Simulation summary

Crystal	Space group	System	observed	Theory	Remark	Result
orthorhombic W₂CoB₂	Immm	-	-	r²SCAN	-	modulus of rigidity 228 GPa; E 564 GPa
Ba2MgO3	C2/c	-	-	G0W0 from r2SCAN, with spin-orbit coupling where it matters, averaged at 300 K, over all directions	-	direction-averaged hole mass from G0W0 3.37 m0
monoclinic Ho₂CoC	P2₁/m	-	-	r²SCAN	4f moments left out	magnetic moment 0.00 Bohr magnetons per atom
2H-molybdenum ditelluride	P6₃/mmc	-	volume = 24.96 Å³/atom (diffraction)	r2SCAN+rVV10	-	average volume per atom 25.7 Å3/atom
CaSn3	Pm-3m	-	-	anisotropic Eliashberg theory in PBEsol	-	superconducting transition temperature from anisotropic Eliashberg theory 0.2 K
lithiophilite (LMP)	-	-	-	r2SCAN+U	-	incompressibility 92 GPa
monoclinic silver monoxide	-	-	-	HSE	-	phonon thermal conductivity in the direction of highest conductivity at room temperature from HSE06 Boltzmann transport calculations 12.42 W/(m·K); HSE06 isotope effect P = κ_pure/κ_nat − 1 on the lattice thermal conductivity at room temperature 0.9 %
orthorhombic CaMg₄Zn	Pmma	wavelength: 300, thickness: 10	-	GGA-PBEsol	-	smallest principal plasma frequency ħω_p 3.86 eV; ratio of the second-largest to the largest principal plasma energy 0.88; spectral reflectance at 300 nm 69 %; localized surface plasmon resonance quality factor −ε1/ε2 at 300 nm 1.77; L* value 93; red–green coordinate a* -1
chalcopyrite MgSnAs2	I-42d	-	-	HSE	-	average volume per atom 27.7 Å3/atom
defect chalcopyrite ZnGa2Se4	I-4	-	-	at 0 K, r2SCAN	-	max. clamped EO coefficient rij 3.85 pm/V; largest clamped electro-optic figure of merit n³r/ε with ε along the field 6.89 pm/V; constant-strain EO figure of merit n³r in the most favorable direction 67.2 pm/V
Dy4Ni3Ir	Pmm2	-	-	r²SCAN	-	intrinsic resistivity at 300 K 34.2 uOhm cm
tetragonal CaSn₄Te₅	I4/mmm	-	-	r2SCAN+rVV10	-	average volume per atom 31.9 Å3/atom
orthorhombic Sc₇Ge₂Te₂	Imm2	-	-	Meep, on r2SCAN	-	extinction ratio of the wire-grid polariser at a wavelength of 365 nm 21.6 dB; transmittance of the wire-grid polariser at a wavelength of 365 nm 66 %
bct tin	I4/mmm	-	-	r²SCAN	-	hyperbolic bandwidth 0.00 eV; C* 3; L* value 94.1; red–green coordinate a* -3; CIELAB yellow-blue coordinate b* 0.0; smallest principal plasma frequency ħω_p 11.16 eV
hexagonal Sc₄SbTe₃	P6₃/mmc	(101̄0) facet	-	r2SCAN+rVV10	-	vacuum work function 3.82 eV
tetragonal CuZn₂GaTe₄	I4̄2m	-	-	r2SCANh	-	formation energy per atom -0.51 eV atom⁻¹
monoclinic Ag₂Al₂Te₃Se	C2	-	-	r2SCAN+rVV10	-	lattice contribution to the thermal conductivity at room temperature, maximized over direction (Boltzmann equation, r2SCAN functional) 1.23 W/(m·K)
monoclinic Ca₂P₆O₁₇	P2₁	-	-	r2SCAN+rVV10	-	formation energy per atom -2.60 eV atom⁻¹
monoclinic NaCaTiTaO₆	Pc	-	-	HSE	-	computed Eg (direct) 4.12 eV
monoclinic Ba₅CrN₅	C2/m	-	-	r2SCAN+rVV10	-	modulus of rigidity 18 GPa; E 47 GPa
orthorhombic NiPdTe	Pnma	-	-	r²SCAN	-	formation energy per atom -0.24 eV atom⁻¹
rhombohedral CaTi(BO₃)₂	R3̄	-	-	HSEsol	-	computed bandgap 5.04 eV
orthorhombic PrMg₅Hg₂	Immm	-	-	r²SCAN	-	modulus of rigidity 24 GPa; E 63 GPa
tetragonal MgZn₄Te₅	I4̄	temperature: 300	-	r2SCAN+rVV10	-	lattice contribution to the thermal conductivity at room temperature, maximized over direction (Boltzmann equation, r2SCAN functional) 14.82 W/(m·K); r2SCAN-BTE orientationally averaged lattice thermal conductivity at room temperature in the isotopically pure limit 14.98 W/(m·K); relative weight of four-phonon processes in the scattering of heat-conducting phonons at room temperature (r2SCAN Boltzmann transport) 20.6 %; r2SCAN BTE mean free path Λ50 at 50% thermal conductivity accumulation at room temperature 491.8 nm; lattice thermal conductivity κa at room temperature from r2SCAN BTE calculations 14.82 W/(m·K); lattice thermal conductivity along the b axis at room temperature (BTE, r2SCAN) 14.82 W/(m·K)
orthorhombic praseodymium scandate	Pnma	-	volume = 13.01 Å³/atom (298 K, diffraction)	r2SCAN+rVV10	-	average volume per atom 13.0 Å3/atom
tetragonal magnesium germanium phosphide	I4̄2d	-	-	r²SCAN	-	lattice contribution to the thermal conductivity at room temperature, maximized over direction (Boltzmann equation, r2SCAN functional) 25.86 W/(m·K); r2SCAN-BTE orientationally averaged lattice thermal conductivity at room temperature in the isotopically pure limit 24.99 W/(m·K); relative weight of four-phonon processes in the scattering of heat-conducting phonons at room temperature (r2SCAN Boltzmann transport) 6.4 %; r2SCAN BTE mean free path Λ50 at 50% thermal conductivity accumulation at room temperature 197.0 nm; lattice thermal conductivity κa at room temperature from r2SCAN BTE calculations 22.57 W/(m·K); lattice thermal conductivity along the b axis at room temperature (BTE, r2SCAN) 22.57 W/(m·K)
Sc2Br2Cl	C2/m	-	-	Meep, on r2SCAN with the gap of HSE06	-	extinction ratio of the wire-grid polariser at a wavelength of 193 nm 21.6 dB; transmittance of the wire-grid polariser at a wavelength of 193 nm 36 %
monoclinic Mg₂ZnTe₃	Cc	-	-	r2SCAN, from the elastic constants	-	polycrystalline longitudinal sound velocity 3.82 km/s; S-wave velocity VS of the polycrystalline aggregate 1.95 km/s; Debye characteristic temperature from elastic data 203 K
monoclinic Ca₂AgTaO₆	P2₁/m	(121̄) facet	-	r²SCAN	-	E_vac − E_VBM 6.97 eV
rhombohedral GaAlAsP	R3m	-	-	AMSET without the carriers' screening of phonons (r2SCAN's bands fitted to HSE06's, with spin-orbit coupling)	-	μp at 600 K from AMSET 66 cm²/(V s); AMSET power factor S²σ at optimal hole doping at 600 K 31.6 μW/(cm K²); thermoelectric power from AMSET for 10¹⁹ holes/cm³ at 600 K 391 uV/K; dimensionless figure of merit at 600 K, optimized over hole concentration, for an assumed phonon thermal conductivity 0.89; second-best-axis μp at 600 K computed with AMSET 79 cm²/(V s); hole POP scattering rate at 600 K (undoped crystal) 41.5 per ps
inverse perovskite Ba₃SiO	-	(120) facet	-	r²SCAN	perhaps lowered by a distortion	surface energy σ 0.55 J m-2
rhombohedral HgIn₄As₄Se	R3m	-	-	Boltzmann equation in r2SCAN+rVV10	without scattering by electrons	lattice thermal conductivity anisotropy ratio κ_max/κ_min at room temperature (BTE, r2SCAN) 3.05; lattice thermal conductivity along the least conductive direction at room temperature (BTE, r2SCAN) 1.15 W/(m·K); r2SCAN BTE lattice thermal conductivity at room temperature, averaged over x, y and z 2.73 W/(m·K); mean phonon thermal conductivity κph at room temperature and 20 nm grain size calculated using r2SCAN with van der Waals corrections 1.34 W/(m·K)